DFT results

PET-OMat-S+D3(BJ) (machine-learned potential) run on Sn3Zr2SSe9 [P3m1] finished: volume = 24.9 Å³/atom
DFT-PBEsol run on CoPd4In5 [P4/mmm] finished: volume = 16.6 Å³/atom
DFT-PBEsol run on Ti2Co3Ni2Al3 [P4mm] finished: volume = 12.0 Å³/atom
DFT-r2SCAN run on zircon-type LaVO4, +1% uniaxial deformation along [100] finished: volume = 15.3 Å³/atom; vs lab value: unstrained LaVO4 (P21/c): volume 13.91 Å³/atom (diffraction)
DFT (LDA) run on Ca2MgO3 [Immm] finished: volume = 12.0 Å³/atom
DFT (LDA) run on MnPd [P4/mmm], under biaxial strain of +2% in the (001) plane (remark: not the ground state) finished: volume = 13.9 Å³/atom; vs lab value: unstrained MnPd (P4/mmm): volume 14.84 Å³/atom (diffraction)
rVV10 run on SrPtCl6 [R-3m] finished: volume = 25.3 Å³/atom
TM run on RbBe4As2P [C2/m] finished: volume = 16.8 Å³/atom
SevenNet-0 (machine-learned potential) run on Co3Ge2 [P4/mmm] finished: volume = 12.0 Å³/atom
DFT (LDA) run on Au3Cu [I4/mmm] finished: volume = 15.4 Å³/atom; vs lab value: Au3Cu (Pm-3m): volume 17.07 Å³/atom (diffraction)
DFT-HSE06 run on Ba3MnBi2O9 [P-3m1] finished: volume = 14.7 Å³/atom
PET-OMAD-S (machine-learned potential) run on InGaAl8As4P6 [Pm], under biaxial strain of +1.5% in the (001) plane finished: volume = 22.3 Å³/atom
DFT-PBEsol run on Cr6InSi [Pm-3], +1% biaxial strain in the (001) plane finished: volume = 12.4 Å³/atom
rVV10 run on Hf2S2SeTe [Cm], 30% unlike-species pairs, Cm ordering finished: volume = 25.9 Å³/atom
DFT-PBEsol run on Cu7Cd [Fm-3m], at a pressure of 10 GPa finished: volume = 11.7 Å³/atom
DFT-r2SCAN run on NiPtBi3 [P2_1/m], -0.75% uniaxial deformation along [001] finished: volume = 23.5 Å³/atom
r2SCAN+D4 run on MgZn3Te4 [P3m1] finished: volume = 29.5 Å³/atom
DFT-r2SCAN run on Sn6Ge5Si [P3m1] finished: volume = 28.6 Å³/atom
DFT-PBEsol run on M'-LuTaO4 [P2/c] finished: volume = 11.8 Å³/atom; vs lab value: volume 11.92 Å³/atom (diffraction)
HSE03 run on CaIrP [Pmc2_1] finished: volume = 19.4 Å³/atom
r2SCAN+rVV10 run on Ru2PtAgAl6 [Amm2] finished: volume = 14.2 Å³/atom
DFT-PBEsol run on NbSbO5 [P4/nmm] finished: volume = 14.1 Å³/atom
DFT-PBEsol run on AgCu3Bi3 [I4mm] finished: volume = 20.1 Å³/atom
DFT-PBEsol run on RhBiS [P2_13], at a pressure of 3 GPa finished: volume = 18.8 Å³/atom